Computed values

With GGA-PBE, we obtain for antiferrodistortive SrTiO$_3$ an atomic volume of 12.3 Å^3/atom. Experimentally, it has a volume of 11.84 Å³/atom (diffraction).
With PBE+D3(BJ), we obtain for ordered BiSbTe$_{2.5}$Se$_{0.5}$ (space group Pm, No. 6) an atomic volume of 31.7 Å^3/atom.
Calculations on Cu2Al3 (space group C2/m) with EAM (force field) (remark: doubtful: it relaxed to a cell whose proportions differ from the given one's by over 8%) yield an atomic volume of 14.9 Å^3/atom.
Calculations on AlCl₃ (space group C2/m) with r2SCAN+D4 yield an atomic volume of 22.4 Å^3/atom. In the lab, AlCl3 (C2/m) shows a volume of 22.09 Å³/atom (diffraction).
With rev-vdW-DF2, we obtain for Sb2Ge3O9 (space group P63/m) an atomic volume of 15.0 Å^3/atom. Measurements on Sb2Ge3O9 (P63/m) find a volume of 14.83 Å³/atom (diffraction).
With GGA-PBE, we obtain for FeAlGaF$_9$ (space group P3m1, No. 156) an atomic volume of 13.6 Å^3/atom.
With GGA-PBE, we obtain for Au$_3$Bi (space group Pmmn, No. 59) an atomic volume of 21.4 Å^3/atom.
With GGA-PBE, we obtain for ordered Hf$_{0.5}$Zr$_{0.25}$Ti$_{0.25}$O$_2$ (space group P-42m, No. 111) an atomic volume of 10.9 Å^3/atom.
Calculations on zircon-type ScAsO$_4$ (space group I4$_1$/amd, No. 141) with GGA-PBEsol yield an atomic volume of 11.6 Å^3/atom.
Calculations on PrFe2GaSb (space group I4mm) with SevenNet-l3i5 (machine-learned potential) (remark: doubtful: it relaxed to a cell whose proportions differ from the given one's by over 8%) yield an atomic volume of 18.9 Å^3/atom.
Calculations on Zr$_3$GeO$_8$ (space group I-42m, No. 121) with revPBE yield an atomic volume of 11.5 Å^3/atom. In experiments on it, the volume is 10.91 Å³/atom (diffraction).
With r2SCAN meta-GGA, we obtain for ordered Sn$_{0.5}$Si$_{0.5}$O$_2$ (space group Pmn2$_1$, No. 31) an atomic volume of 9.9 Å^3/atom.
With GGA-PBEsol, we obtain for CsReN$_2$F$_2$ (space group C2/c, No. 15) an atomic volume of 18.7 Å^3/atom.
With PBE+D3(BJ), we obtain for TiSn2SSe5 (space group Cm) an atomic volume of 23.6 Å^3/atom.
Calculations on ordered Hf$_{0.5}$Zr$_{0.5}$SiO$_4$ (space group I-4m2, No. 119) with GGA-PBE yield an atomic volume of 11.1 Å^3/atom.
Calculations on ordered LiTa$_{0.5}$Nb$_{0.5}$O$_3$ (space group R3, No. 146) with GGA-PBEsol yield an atomic volume of 11.1 Å^3/atom.
Calculations on In2AlAs2Sb (space group P3m1) with PET-OMAD-S (machine-learned potential) yield an atomic volume of 28.4 Å^3/atom.
With rev-vdW-DF2, we obtain for ordered GeS$_{0.5}$Se$_{0.5}$ (space group Pmc2$_1$, No. 26) an atomic volume of 22.2 Å^3/atom.
With PBE+D3(BJ), we obtain for ordered Zr$_{0.5}$Ti$_{0.5}$Se$_2$ (space group P2/m, No. 10) an atomic volume of 22.3 Å^3/atom. In experiments on it, the volume is 23.13 Å³/atom (diffraction).
With GGA-PBEsol, we obtain for SrPbGe$_2$O$_6$ (space group P4/mmm, No. 123) an atomic volume of 11.2 Å^3/atom.
Calculations on LiCdSn (space group P63/mmc) with GGA-PBEsol yield an atomic volume of 21.8 Å^3/atom.
With PET-OMAD-S (machine-learned potential), we obtain for HfZr$_2$N$_3$ (space group I4/mmm, No. 139) an atomic volume of 11.6 Å^3/atom.
With Stillinger-Weber (force field), we obtain for CdZnS2 (space group R3m) an atomic volume of 22.2 Å^3/atom.
With PET-OMat-S (machine-learned potential), we obtain for W$_6$Mo (space group C2/m, No. 12) an atomic volume of 16.1 Å^3/atom.